Calculated properties

When α-KHoW2O8 is calculated with hybrid DFT (HSE06) (remark: 4f levels left out), the calculated bandgap energy is 5.21 eV.
We ran DFT (r2SCAN) on Sc2VPd9 in P4/mmm and found that its mass per unit volume is 9.95 g/cc, its decomposition energy ΔEd (compound minus competing phases) is -2 meV atom⁻¹, its cohesive energy is 4.81 eV atom⁻¹ and its total DOS at the Fermi energy is 0.43 per eV per atom.
We ran DFT (r2SCAN) on H_i in ordered Ge0.3125Si0.6875 in P1, triclinic and found that its volume change on inserting one H atom is 8.2 Å^3 and its net spin moment change of the simulation cell after inserting one hydrogen atom is 0.00 μ_B.
We ran DFT (r2SCAN) on the titanium molybdenum telluride Ti4MoTe4 in I4/m, tetragonal (no spin) and found that its mass per unit volume is 6.71 g/cc, its cohesive energy is 4.44 eV atom⁻¹ and its total DOS at the Fermi energy is 0.674 per eV per atom.
We ran DFT (r2SCAN) on a (001)-oriented surface of nickel zinc boride Ni3ZnB2 in C2/m, monoclinic and found that its adsorption energy of intact CO2 (r²SCAN) is -0.65 eV.
When the bismuth scandium sulfide BiSc6S4 in P63/mmc, hexagonal is calculated with r2SCAN+rVV10, the G-modulus is 44 GPa and the Young's modulus E is 113 GPa.
When the barium cerium manganese oxide Ba4CeMn3O12 in R-3m, rhombohedral is calculated with DFT (r2SCAN), the maximum atomic magnetic moment μ_max is 2.42 μ_B, the net magnetization is 0.00 T and the FM stabilisation energy against the most favourable competing order is -46 meV per magnetic atom.
We ran DFT (r2SCAN) on the Nb-Ga compound Nb5Ga4 in P63/mcm, hexagonal and found that its bulk modulus K is 171 GPa.
When the Y-Zn compound Y2Zn3 in Cmcm, orthorhombic is calculated with DFT (r2SCAN), the formation energy from the elements is -0.40 eV atom⁻¹.
We ran r2SCAN+rVV10, against HSE06's band edges on Ca on Sc's site in Ba3ScBi3 in Cmce and found that its deepest defect energy level (above the VBM or below the CBM, whichever is closer) is 0.12 eV and its Ca acceptor level above the valence band maximum is 0.12 eV.
We ran DFT (r2SCAN) on BaLaCuTe3 in Pnma and found that its calculated bandgap energy is 1.06 eV.
When Tl2ZrSeS2 in P21/m, monoclinic is calculated with HSE06+D3, the formation energy from the elements is -1.09 eV atom⁻¹.
When the manganese platinum zinc germanide Mn4Pt10ZnGe in P2/m, monoclinic is calculated with DFT (r2SCAN), the G-modulus is 73 GPa and the Young's modulus E is 196 GPa.
We ran r2SCAN+rVV10 on the vanadium sulfide VS3 in P21/m, monoclinic and found that its formation energy from the elements is -0.79 eV atom⁻¹.
We ran HSEsol on Cs12Pb11HgBr24Cl12 in C2/m, monoclinic and found that its magnetization M is 0.00 μB/atom.
When MgSiSb2 in I-42d, tetragonal is calculated with hybrid DFT (HSE06), the calculated Eg^dir is 1.49 eV, the calculated band gap including spin-orbit coupling is 1.33 eV, the mass per unit volume is 4.08 g/cc and the decomposition energy ΔEd (compound minus competing phases) is 91 meV atom⁻¹.
When Ag8Zn16Al7BO32 in I-42m, tetragonal is calculated with r2SCANh, the formation energy from the elements is -1.82 eV atom⁻¹.
We ran DD-RSH-CAM with spin-orbit coupling on NaLaMgWO6 in C2/m, monoclinic and found that its calculated lowest direct band-to-band transition energy minus band gap in DD-RSH-CAM is 0.05 eV.
We ran r2SCAN+rVV10, against HSE06's band edges on interstitial F in beta-InSe in P63/mmc and found that its donor ionization energy is 0.63 eV, its acceptor level above the VBM is 0.57 eV and its deepest defect energy level (above the VBM or below the CBM, whichever is closer) is 0.57 eV.
We ran hybrid DFT (HSE06) on pyroxene CaMnGe2O6 and found that its calculated bandgap energy is 2.84 eV. Experiment gives CaMnGe2O6 (C2/c) a band gap of 3.44 eV (powder, diffuse reflectance).
We ran DFT (r2SCAN) on ordered Hf0.5Zr0.5O2 in P-1, triclinic and found that its electronic dielectric constant is 4.70, its frequency of the softest optical mode at the Brillouin-zone center is 110 1/cm, its highest Γ-point phonon frequency including LO–TO splitting is 805 1/cm and its average frequency of the IR-active modes is 307 1/cm.
When the scandium indium oxide Sc4In2O9 in P-3c1, trigonal is calculated with the study of doping limits (r2SCAN, against HSE06's band edges), the n-type pinning energy below the CBM is 1.03 eV.
We ran DFT (r2SCAN) on S_i in Hf5CN4 in R-3m, rhombohedral (remark: with one N atom pushed out of its site, with the framework broken) and found that its interstitial sulfur binding energy is -4.99 eV.
We ran r2SCAN+rVV10 on the mercury cadmium manganese telluride Hg3Cd8MnTe12 in P1, triclinic and found that its formation energy from the elements is -0.43 eV atom⁻¹.